TaNb3C4 in P-6m2, +2.4% biaxial strain in the (0001) plane by GGA-PBE (remark: doubtful) => strain energy per atom 23.53 meV per atom
InAlN2 in Pmc21, +2.4% biaxial strain in the (001) plane, other dimensions held by PET-OMat-S (machine-learned potential) => strain energy per atom 16.39 meV per atom, mean in-plane normal stress in the tension-positive convention 7.930 GPa
ordered Ga0.5Al0.5N in P3m1, no. 156, biaxially strained by +1% in the (0001) plane by GW (G0W0 from PBEsol) (remark: doubtful: the step to a band edge, which was taken from another method's bands, may not hold here) => theoretical bandgap 4.21 eV
rhombohedral bismuth iron oxide in R3c, no. 161, uniaxially strained by +2% along [0001] by GGA-PBEsol (remark: not the ground state; doubtful) => atomic volume 11.7 Å³/atom [measured: unstrained BiFeO3 (R3c): volume 12.46 Å³/atom (298 K, diffraction)]
CPbSeSn in R3m, no. 160 by LDA => effective mass of electrons 0.32 m_e
F2HLi in R-3m, no. 166, +2% (0001) biaxial strain, out-of-plane dimension fixed by SCAN => strain energy per atom 1.017 meV per atom, mean in-plane normal stress in the tension-positive convention 1.943 GPa
ordered W0.25Mo0.75S2 in Cm, no. 8, uniaxially strained by -2% along [010] by PBE+D3(BJ) => atomic volume 17.0 Å³/atom
hafnium(IV) silicate (HfSiO4) in Cmmm, no. 65 by GW (G0W0 from PBEsol) => theoretical Eg^dir 3.756 eV
Si4TaTi in Amm2, no. 38 by r²SCAN (remark: doubtful: it includes the strain energy of another functional's geometry) => formation energy -0.40 eV per atom
CdMnPI in Cm, +1% biaxial strain in the (001) plane by GGA-PBEsol => magnetic moment per atom 0.00 μB/atom
hexagonal cadmium monosulfide by PBE+D3(BJ) => atomic volume 25.2 Å³/atom [measured: volume 25.12 Å³/atom (diffraction)]
CN2NbTa2 in Pm, no. 6 by LDA => electronic DOS in a window of about ±0.2 eV centered on the Fermi energy 0.227 states/eV per atom
Co3NiSi8 in C2/m, no. 12, biaxially strained by +0.5% in the (001) plane by SevenNet-0 (machine-learned potential) => atomic volume 13.0 Å³/atom
ordered Cd0.5Zn0.5Se in R3m, no. 160 by GGA-PBEsol => Voigt–Reuss–Hill shear modulus 20.21 GPa, aggregate Young's modulus Y (VRH) 54.22 GPa, elastic stiffness constant C11 86.62 GPa, elastic stiffness constant C12 41.38 GPa, elastic stiffness constant C13 38.97 GPa
Ga5InN4As2 in P3m1 by PET-MAD-S 1.6 (machine-learned potential) => formation energy -0.26 eV per atom
rock-salt tantalum(IV) carbide by PW91 => D(EF) 0.318 states/eV per atom, average vF 9.697 10⁵ m/s